Computed values

Q: What does GGA-PBEsol give for rhombohedral SnGe4Se4Te (space group R3m, #160) ((0001) in-plane biaxial strain of -1.5%) (remark: doubtful: it relaxed to a cell whose proportions differ from the given one's by over 8%; without LO-TO splitting)?
A: The highest zone-center phonon frequency is 196 cm-1.

Task: estimate the PET-OMat-S (machine-learned potential) result for tetragonal Ag-Cu-Zn-Al compound AgCuZnAl (space group P4mm, #99) (remark: doubtful: it relaxed to a cell whose proportions differ from the given one's by over 8%; without LO-TO splitting).
Answer: highest zone-center phonon frequency 255 cm-1

Task: estimate the GGA-PBEsol result for hexagonal Zr4SbC2As (space group P-6m2, #187) (remark: doubtful: the average over energy may be far from the value at the Fermi level itself, and can even change the other way).
Answer: density of states within about 0.2 eV of the Fermi level 0.478 states/eV per atom

Experimentally, Ta2O5 (Pmmm) has a volume of 12.73 Å³/atom (diffraction).
Q: What does SevenNet-0 (machine-learned potential) give for monoclinic tantalum pentoxide (space group C2/m, #12) (remark: doubtful: it relaxed to a cell whose proportions differ from the given one's by over 8%)?
A: The volume is 19 Å³/atom.

Task: estimate the AM05 result for tetragonal NaMg2AlS4 (sodium magnesium aluminum sulfide) (space group I-42m, #121).
Answer: calculated band gap 3.3 eV

Task: estimate the GGA-PBEsol result for tetragonal K2AgOI (space group P4/mmm, #123).
Answer: formation energy -1.1 eV/atom

Task: estimate the PET-OMat-S (machine-learned potential) result for YPdP (space group P63/mmc).
Answer: lowest optical phonon at the zone centre (negative if imaginary) 58.40 cm⁻¹

Task: estimate the rVV10 result for tetragonal Bi3S3Te2 (space group I4/mmm, #139).
Answer: volume 28 Å³/atom

Task: estimate the r²SCAN result for monoclinic CaSrF2 (calcium strontium fluoride) (space group C2/m, #12).
Answer: lattice constant a 6.902 Å, lattice constant b 3.989 Å, lattice constant c 6.887 Å, density 3.079 g/cm³, mean distance to the nearest neighbour 2.438 Å and mean distance from Ca to its 6 nearest neighbours 2.429 Å

Q: What does SevenNet-0 (machine-learned potential) give for trigonal BaPdPO6 (space group P312, #149) (remark: without LO-TO splitting)?
A: The highest zone-center phonon frequency is 679 cm-1.

Task: estimate the r²SCAN result for cubic cesium cadmium chloride.
Answer: hole mass (harmonic mean over directions) 0.617 m_e

Q: What does MACE-MPA-0 (machine-learned potential) give for rhombohedral ScGaN2 (scandium gallium nitride) (space group R3m, #160)?
A: The formation energy is -1.0 eV/atom.

Task: estimate the SCAN+rVV10 result for monoclinic BiSb3Se6 (space group Pm, #6).
Answer: formation energy -0.3 eV/atom

Q: What does HSE06 give for hexagonal AuCoO2 (gold cobalt oxide) (space group P6_3/mmc, #194)?
A: The calculated smallest direct gap is 2.335 eV.

Q: What does GGA-PBEsol give for Rb2YSbTe4 (space group P2/m) (remark: without LO-TO splitting)?
A: The highest zone-center phonon frequency is 170 cm-1.

Task: estimate the GGA-PBEsol result for trigonal GaAlBP3 (space group P3m1, #156).
Answer: mean electron effective mass 0.39 m_e

Task: estimate the HSE06 result for B19 MoRh (space group Pmma, #51).
Answer: volume 14 Å³/atom

Task: estimate the MS1 result for KLi2F3 (space group I4/mmm).
Answer: hole mass (harmonic mean over directions) 2.153 m_e

Task: estimate the vdW-DF3-opt2 result for cubic MgNi3S4 (magnesium nickel sulfide) (space group P-43m, #215).
Answer: calculated band gap 0.0 eV

Task: estimate the PET-MAD-S 1.6 (machine-learned potential) result for tetragonal Sc-Ru-Al compound Sc5RuAl4 (space group P4/mmm, #123).
Answer: elastic constant C44 81.11 GPa, Poisson's ratio (Hill average) 0.228, longitudinal speed of sound in a polycrystal 6.415 km/s, transverse speed of sound in a polycrystal 3.809 km/s and elastic Debye temperature 473.9 K

Task: estimate the TASK result for rhombohedral K2CdSnCl6 (potassium cadmium tin chloride) (space group R-3, #148).
Answer: hole mass (harmonic mean over directions) 0.981 m_e

Task: estimate the GLLB-SC result for orthorhombic HgZn2S2Se (space group Imm2, #44).
Answer: mean electron effective mass 0.12 m_e

Task: estimate the GGA-PBEsol result for FrCs2K3Br6 (space group C2/m).
Answer: formation energy -1.9 eV/atom

Task: estimate the HSE06 result for monoclinic LiSbO2 (space group C2/c, #15).
Answer: calculated smallest direct gap 3.559 eV